First-principles data

According to r²SCAN, Ca₇Mn₁₆ZnAs₁₆ (space group Cm, No. 8) has a net spin moment of 0.00 μB/atom.
At the r²SCAN level, HgW₂S₄ (space group P3̄m1, No. 164) shows a net spin moment of 0.00 μB/atom.
At the r²SCAN level, Ti₃Nb₂N₆ (space group P3̄m1, No. 164) shows a net spin moment of 0.00 μB/atom.
According to r2SCANh, BeAl₇Ta₁₆O₄₈ (space group Cmmm, No. 65) (remark: the magnetic order is undecided) has a net spin moment of 0.01 μB/atom.
At the HSE06 level, ScCrV₃MoO₉ (space group P3̄, No. 147) shows a net spin moment of 0.00 μB/atom.
At the r²SCAN level, RbGaS₂ (space group C2/c, No. 15) shows a net spin moment of 0.00 μB/atom.
At the r²SCAN level, FeMoN₂ (space group P6₃mc, No. 186) shows a net spin moment of 0.00 μB/atom.
According to r²SCAN, Co₄ZnB₄ (space group Immm, No. 71) has a net spin moment of 0.00 μB/atom.
At the r²SCAN level, YMnGe (space group P4/nmm) shows a net spin moment of 0.00 μB/atom.
At the r²SCAN level, Sm₄Cd₂PdPtO₁₂ (space group P1̄, No. 2) (remark: 4f moments left out) shows a net spin moment of 0.00 μB/atom.
At the r2SCAN+D4 level, Ga9Sb7Se9 (space group P3m1) shows a net spin moment of 0.00 μB/atom.
At the HSE06 level, BaCu₂O₄ (space group I4₁/a, No. 88) shows a net spin moment of 0.00 μB/atom.
At the r²SCAN level, Li₂Gd₄Bi₈O₁₉ (space group C2, No. 5) shows a net spin moment of 0.00 μB/atom.
According to LDA, La₂NiP (space group Cmcm, No. 63) has a net spin moment of 0.00 μB/atom.
At the r²SCAN level, Dy3ThRu3 (space group R3m) (remark: 4f moments left out) shows a net spin moment of 0.00 μB/atom.
According to r²SCAN, Fe₂AlB₂ (space group I4₁/amd, No. 141) has a net spin moment of 0.60 μB/atom. Experimentally, Fe2AlB2 (orthorhombic Fe2AlB2 type, Cmmm) has a saturation moment per atom of 0.5 μB (powder, SQUID magnetometry).
At the r2SCAN+rVV10 level, FePt5I12 (space group I-4m2) shows a net spin moment of 0.00 μB/atom.
At the r²SCAN level, AcAs (space group P6₃/mmc, No. 194) shows a net spin moment of 0.00 μB/atom.
According to r2SCAN+rVV10, Ba₂PdGeSi₂ (space group P2₁, No. 4) has a net spin moment of 0.00 μB/atom.
According to r²SCAN, AgPSF₂ (space group P2₁/c, No. 14) has a net spin moment of 0.00 μB/atom.
At the r2SCAN+U+rVV10 level, Cu₃B₂O₆ (space group Cmmm, No. 65) shows a net spin moment of 0.00 μB/atom.
At the r²SCAN level, Cs₂PbW₃O₁₂ (space group P3̄c1, No. 165) shows a net spin moment of 0.00 μB/atom.
At the r²SCAN level, Cr2RhO6 (space group P42/mnm) shows a net spin moment of 0.33 μB/atom.
At the r2SCAN+rVV10 level, Ba₄MnCu₄Al (space group P2/m, No. 10) shows a net spin moment of 0.00 μB/atom.
According to r²SCAN, Hf₃Rh₄Si₄ (space group Immm, No. 71) has a net spin moment of 0.00 μB/atom.
According to r²SCAN, Zr4C3As (space group P63/mmc) has a net spin moment of 0.00 μB/atom.
According to r²SCAN, Co₂TaAl (space group P6₃/mmc, No. 194) has a net spin moment of 0.00 μB/atom. In experiments on Co2TaAl (Fm-3m), the saturation moment per atom is 0.375 μB.
According to r²SCAN, Mn₄Si₃P (space group R3, No. 146) has a net spin moment of 0.90 μB/atom.
According to r²SCAN, Co₂OsAl₃ (space group P3̄m1, No. 164) (remark: the magnetic order is undecided) has a net spin moment of 0.00 μB/atom.
According to r²SCAN, Ba₂MgO₂I₂ (space group I4/mmm, No. 139) has a net spin moment of 0.00 μB/atom.
According to r2SCAN+rVV10, Ba₂SnTe₄ (space group P2₁/m, No. 11) has a net spin moment of 0.00 μB/atom.
At the r²SCAN level, MgPd2In2 (space group P-3m1) shows a net spin moment of 0.00 μB/atom.